[rSCAN] Zr2GeSiO8 in I-4, -1% biaxial strain in the (001) plane: calculated smallest direct gap = 5.008 eV
[WC] AlIn2O6Sc in R3, in the unit cell of ScGa2AlO6: electron effective mass m* = 0.40 mₑ
[PET-OMat-S (machine-learned potential)] AsCl2KSn in P-6m2 (remark: without LO-TO splitting): highest phonon wavenumber at q = 0 (without LO–TO splitting) = 211 cm⁻¹
[PBEsol] perovskite strontium cobaltite: mean atomic volume = 11 Å3/atom; vs experimental value: volume 11.23 Å³/atom (diffraction)
[PBEsol] ordered Ge0.75Si0.25O2 in C2/m: calculated band gap = 1.9 eV
[PBEsol] B4FeMnMo4 in P4/m, (001) biaxial strain, ε_∥ = +3%, ε_⊥ = 0: average nearest-neighbor distance = 2.167 Å, shortest Fe nearest-neighbour distance = 2.385 Å, longest Fe–neighbour distance in the first coordination sphere = 2.385 Å
[PBE] rock salt neodymium monosulfide, biaxially strained by -1% in the (001) plane: density of states within about 0.2 eV of the Fermi energy = 1.796 states/eV per atom, mean carrier speed at the Fermi energy = 1.320 10⁵ m/s, spin polarization around the Fermi energy = 84.32 %, largest atomic spin magnetic moment = 3.182 μ_B, strain-induced change in total energy = 3.085 meV atom⁻¹, mean in-plane stress (negative in compression) = -1.918 GPa
[PBEsol] AsB3Sb2 in Imm2, biaxially strained by +0.75% in the (001) plane (remark: without LO-TO splitting): highest phonon wavenumber at q = 0 (without LO–TO splitting) = 661 cm⁻¹
[PET-OMat-S (machine-learned potential)] Ba2FeTaO6 in P4/mmm (remark: without LO-TO splitting): highest phonon wavenumber at q = 0 (without LO–TO splitting) = 690 cm⁻¹
[LDA] Sr2MgWO6 in I4/m, -3.6% biaxial strain in the (001) plane, other dimensions held (remark: doubtful): electron effective mass m* = 1.16 mₑ
[r2SCAN] TiZn in Pm-3m, in the unit cell of MnZn: calculated band gap = 0.0 eV
[HSE06@PBE] ordered ZnGe0.5Si0.5N2 in Pc, uniaxial [001] strain of -1.5%: calculated band gap = 4.0 eV
[PW91] hcp nickel, biaxially strained by -2.4% in the (11-20) plane: density of states within about 0.2 eV of the Fermi energy = 2.022 states/eV per atom, mean carrier speed at the Fermi energy = 2.065 10⁵ m/s, spin polarization around the Fermi energy = -83.66 %, largest atomic spin magnetic moment = 0.647 μ_B, strain-induced change in total energy = 13.71 meV atom⁻¹, mean in-plane stress (negative in compression) = -7.742 GPa; vs experimental value: unstrained Ni (fcc, Fm-3m): ordered moment 0.6 μB (for Ni, 0 K, neutron diffraction)
[AM05] MnSe in P63/mmc, on the lattice of NiSe: net spin moment = 1.4 Bohr magnetons per atom
[HSEsol] ordered AlP0.5As0.5 in R3m: calculated smallest direct gap = 2.872 eV
[PBE] HfO8Ti2V in Pmmm, strained +1.8% in shear between [010] and [001]: calculated band gap = 0.0 eV